DFT results

trigonal Au1 Cu1 Sn2 (P3m1) | r2SCAN meta-GGA | atomic volume: 20.7 Å³ per atom
rhombohedral Cu1 Ni1 Ru2 (R3m) | PET-OMat-S (machine-learned potential) | atomic volume: 12.8 Å³ per atom
rutile GeO2 (P42/mnm), -1% biaxial strain in the (001) plane | AM05 | atomic volume: 9.6 Å³ per atom; vs observed: unstrained GeO2 (P42/mnm): volume 9.23 Å³/atom (diffraction)
hexagonal Al1 B2 Ga1 N4 (P-6m2) | MACE-MPA-0+D3(BJ) (machine-learned potential) | atomic volume: 10.9 Å³ per atom
rhombohedral antimony triselenide | PBE+D3(BJ) | atomic volume: 26.2 Å³ per atom; vs observed: Sb2Se3 (Pnma): volume 26.92 Å³/atom (diffraction)
trigonal Hf1 N3 Nb1 Ti1 (P3m1), under biaxial strain of -2.4% in the (0001) plane | PET-MAD-S 1.6 (machine-learned potential) | atomic volume: 10.4 Å³ per atom
rhombohedral scandia (R-3c), -1% strain applied along the [1-100] axis | PET-OMat-S (machine-learned potential) | atomic volume: 11.9 Å³ per atom; vs observed: unstrained Sc2O3 (Ia-3): volume 11.89 Å³/atom (296 K, diffraction)
trigonal Co1 F4 O2 V1 (P31) | PBE+U | atomic volume: 13.5 Å³ per atom
hexagonal N1 Ti1 V1 Zr1 (P-6m2), under biaxial strain of -3% in the (0001) plane | DFT (PBEsol) | atomic volume: 13.4 Å³ per atom
tetragonal Hf1 N5 Nb2 V2 (I4mm) | SevenNet-l3i5 (machine-learned potential) | atomic volume: 10.5 Å³ per atom
tetragonal In2 N7 Sc5 (I4/mmm), under biaxial strain of -2% in the (110) plane | DFT (PBE) | atomic volume: 11.7 Å³ per atom
tetragonal C1 N1 Nb1 Ti1 (P4/mmm) | LAK | atomic volume: 10.8 Å³ per atom
Cd3Hg3S3TeSe2 (P31m) | Stillinger-Weber (force field) | atomic volume: 27.2 Å³ per atom
cubic Al3 N4 Sc1 (P-43m), +1.6% strain applied along the [110] axis | DFT (PBE) | atomic volume: 11.7 Å³ per atom
hexagonal Ag1 As1 Ca1 (P-62m), under biaxial strain of -0.8% in the (0001) plane | DFT (PBE) | atomic volume: 21.6 Å³ per atom; vs observed: unstrained Ag1 As1 Ca1 (P-62m): volume 21.32 Å³/atom (diffraction)
hexagonal K2 O1 Se1 (P-6m2) | SevenNet-0 (machine-learned potential) | atomic volume: 28.1 Å³ per atom